First-principles data

| Formula | Symmetry | Theory | Calculated least direct gap [eV] | experimental value |
|---|---|---|---|---|
| Sr3Ir2O7 | P2/c, No. 13 | HSE06 | 1.33 | Sr3Ir2O7 (I4/mmm): smallest direct gap = 0.3 eV (single crystal, 10 K, optical conductivity from ab-plane reflectivity) |